LDA run on C15 ZrV2 (#227), -1.2% biaxial strain in the (001) plane finished: average DOS within approximately ±0.2 eV of the Fermi level = 1.670 states/eV per atom, ΔE vs. the undeformed cell = 1.718 meV/atom, direction-averaged in-plane stress σ_ip (positive for tension) = -1.414 GPa
PBE run on B2 TaRu finished: average DOS within approximately ±0.2 eV of the Fermi level = 1.491 states/eV per atom, mean Fermi speed = 3.483 10⁵ m/s
SevenNet-l3i5 (machine-learned potential) run on Co2Pt3Si10 (#139), -2.4% biaxial strain in the (001) plane finished: ΔE vs. the undeformed cell = 6.067 meV/atom, direction-averaged in-plane stress σ_ip (positive for tension) = -2.779 GPa
PET-OMat-S (machine-learned potential) run on L12 Fe3Ga (Pm-3m), -0.8% uniaxial strain along [001] finished: ΔE vs. the undeformed cell = 0.094 meV/atom, uniaxial stress (+ tensile, − compressive) = -0.347 GPa
LAK run on RuNi2Si6 (#164) finished: V/N = 13.8 Å3/atom
PBE+U run on Ca4Mn3O10 (#139) finished: V/N = 11.3 Å3/atom
GW (G0W0 from PBE) run on Li4SrSe2I2 (#123), +2% uniaxial strain along [110] finished: calculated direct band gap = 3.883 eV
PBEsol run on TiNiSi2 (P4/mmm), +2% biaxial strain in the (001) plane, other dimensions held finished: average DOS within approximately ±0.2 eV of the Fermi level = 0.477 states/eV per atom, mean Fermi speed = 4.280 10⁵ m/s, ΔE vs. the undeformed cell = 10.31 meV/atom, direction-averaged in-plane stress σ_ip (positive for tension) = 7.127 GPa
PBE run on Pb2CGe (#160) finished: ρ = 7.993 g/cm^3, mean nearest-neighbour (NN) spacing = 2.444 Å, lattice parameter a = 4.116 Å, c-axis length = 21.20 Å, mean first-shell distance at the Pb site = 2.426 Å
PET-OMAD-S (machine-learned potential) run on tetragonal perovskite BaTiO3, +0.75% biaxial strain in the (001) plane (remark: without LO-TO splitting) finished: highest phonon wavenumber at q = 0 (without LO–TO splitting) = 507 cm^-1; vs expt.: unstrained BaTiO3 (P4mm): highest zone-centre phonon = 515 cm⁻¹ (single crystal, Raman)
rev-vdW-DF2 run on Fe3CoTe4 (#115) finished: lattice parameter a = 3.681 Å, c-axis length = 12.55 Å, ρ = 7.191 g/cm^3, mean nearest-neighbour (NN) spacing = 2.528 Å, d_min(Te–first shell) = 2.479 Å, longest Te–neighbour distance in the first coordination sphere = 2.577 Å
PBEsol run on hexagonal Ag2O (P-3m1), +1.5% biaxial strain in the (0001) plane finished: lowest optical phonon frequency at Γ (imaginary shown as negative) = 131.8 cm^-1
PBEsol+D3 run on Al6P3As2Sb (#8) finished: E_form = -0.43 eV per atom
PBE+U run on Gd3In2As4 (#58) finished: E_form = -0.85 eV per atom
r2SCAN+rVV10 run on TiAl (#129) finished: V/N = 16.2 Å3/atom
MEAM (force field) run on Fe2Ni (#63) (remark: doubtful: it relaxed to a cell whose proportions differ from the given one's by over 8%) finished: bulk modulus K = 172 GPa; vs expt.: Fe2Ni (alloy, Fm-3m): bulk modulus = 101.6 GPa (298 K, adiabatic)
WC run on Zn2SO (#8) finished: conduction-band effective mass = 0.16 m₀
rev-vdW-DF2 run on SnPbO2 (#36), +4.5% biaxial strain in the (001) plane (remark: doubtful) finished: directional harmonic mean hole mass ⟨1/m_h*⟩⁻¹ = 2.099 m₀
PET-OMat-S (machine-learned potential) run on Na3In2Cl5 (#12) finished: E_form = -1.54 eV per atom
rigid-ion Morse (force field) run on TiSiO4 (#5) finished: V/N = 14.0 Å3/atom
PBEsol run on Fe3ZnC (Pm-3m) finished: ρ = 7.859 g/cm^3, mean nearest-neighbour (NN) spacing = 2.018 Å, lattice parameter a = 3.727 Å, avg. NN distance at the Fe site (2 neighbors) = 1.863 Å
RPBE run on B1 RbF finished: mean high-frequency relative permittivity = 1.961, orientationally averaged refractive index in the long-wavelength limit = 1.400, refractive index difference n_e − n_o = 0.000; vs expt.: electronic permittivity = 1.93 (square of refractive index), refractive index = 1.388 (at 2000 nm)
HSE06@PBE run on BaSrHf2O6 (#123), +6.75% shear strain between [001] and [110] finished: calculated direct band gap = 5.258 eV
PW91 run on Li2BiSbO6 (R3), +1.6% biaxial strain in the (0001) plane (remark: doubtful) finished: directional harmonic mean hole mass ⟨1/m_h*⟩⁻¹ = 3.474 m₀